AcZn<sub>2</sub>VN<sub>4</sub> (#121), neutral N-site vacancy, 32-atom cell
functional: r2SCAN0
computed gap between filled and empty levels: 2.070 eV
net spin moment of the cell: 1 μB
largest spin moment on one atom: 0.725 μB

Y<sub>2</sub>ScIrGa<sub>3</sub>Ge<sub>2</sub> (#38)
functional: r2SCAN+SOC
volume: 18.9 Å³ per atom

Cu<sub>6</sub>Al(0001) (#166), 14.3 Å film
functional: r2SCAN
remark: doubtful
work function: 4.85 eV

GaAl3P3As (Amm2), neutral P-on-Al antisite (next to 1 As and 3 P), 32-atom cell, from the pure elements
functional: PBEsol+D3(BJ)
remark: doubtful: it includes the strain energy of another functional's geometry
formation energy: 2.76 eV

SnGe<sub>3</sub>S<sub>2</sub>Se<sub>2</sub> (#8), neutral interstitial Li, 32-atom cell, from the pure elements
functional: r2SCAN+rVV10
formation energy: -0.21 eV

Mn<sub>2</sub>CoGe (#216), Ru substitutional on Co, 1 in 8
functional: PBEsol
remark: doubtful
substitution energy: -0.02 eV

PdAu2Zn6 (C2/m), (100) surface, 8.3 Å film
functional: r2SCAN
surface energy: 1.20 J/m²

BaLaAgS<sub>3</sub>(010) (#11), 8.5 Å film
functional: HSE06
ionization energy: 5.17 eV

CuGaAl(100) (#129), 4.1 Å film
functional: r2SCAN
remark: doubtful
density of states within about 0.2 eV of the Fermi level: 0.356 states/eV per atom

InGeTe<sub>3</sub> (#162), Bi substitutional on Te, 16.7% Bi
functional: HSE06+D3(BJ)
computed gap between filled and empty levels: 0.000 eV

TiMn<sub>2</sub>Ga<sub>5</sub>(100) (#139), 9.5 Å film
functional: vdW-DF-C09
magnetic moment: 0.66 μB per atom

NbNi<sub>4</sub>(001) (#74), 12.2 Å film
functional: BEEF-vdW
work function: 4.98 eV

Ti<sub>6</sub>NbMoC<sub>4</sub> (#160), Hf substitutional on Ti (site 1 of 2), 1 in 12
functional: r2SCAN
substitution energy: 0.14 eV

CrB-type nickel monoboride, Se substitutional on B, 1 in 12
functional: optB88-vdW
density of states within about 0.4 eV of the Fermi level: 0.414 states/eV per atom

PtPd<sub>9</sub>Au<sub>2</sub> (#123), neutral Au-site vacancy, 24-atom cell
functional: AM05
density of states within about 0.4 eV of the Fermi level: 1.559 states/eV per atom

Ti2PtAgAl2 (#187), (11-20) surface plane, film 4.4 angstroms in thickness
functional: PBEsol
density of states within about 0.2 eV of the Fermi level: 1.423 states/eV per atom

Mg<sub>2</sub>ZrNi<sub>9</sub> (#166), Ta substitutional on Zr, 1 in 4
functional: PBEsol
density of states within about 0.4 eV of the Fermi level: 1.029 states/eV per atom

bunsenite (nickel oxide), Au substitutional on Ni, 3.7% Au
functional: PBEsol
remark: not the ground state; doubtful
density of states within about 0.4 eV of the Fermi level: 0.652 states/eV per atom
spin polarisation near the Fermi level: -20.34 %
net spin moment of the cell: 18.95 μB
largest spin moment on one atom: 1.283 μB

ScTeSe (#63)
functional: r2SCAN+SOC
density of states within about 0.4 eV of the Fermi level: 0.238 states/eV per atom

Ca<sub>4</sub>AlSn<sub>3</sub>(101) (#140), 8.0 Å film
functional: r2SCAN
surface energy: 0.85 J/m²

Sc<sub>5</sub>RhAg<sub>4</sub> (#123), Hf substitutional on Sc (next to 8 Ag), 1 in 20
functional: PBEsol
density of states within about 0.4 eV of the Fermi level: 0.904 states/eV per atom

Rh2MoO6 (P42/mnm), (001) surface, 9.0 Å film
functional: HISS
remark: doubtful: it includes the strain energy of another functional's geometry
surface energy: 1.73 J/m²

chalcopyrite CuBSe<sub>2</sub> (#122), Cd substitutional on Cu, 1 in 10
functional: r2SCAN
lattice constant a: 5.337 Å
lattice constant c: 9.691 Å
mean distance from the doped site to its 4 nearest neighbours: 2.582 Å
change in volume per atom: 2.094 %

Cu<sub>2</sub>SnS<sub>3</sub> (dicopper tin trisulfide) (#36), (110) facet, 11.4 Å film
functional: PBEsol
ionization energy: 5.10 eV
experimental value: Cu2SnS3 (Cc): ionisation energy = 5.18 eV (powder, photoemission yield spectroscopy)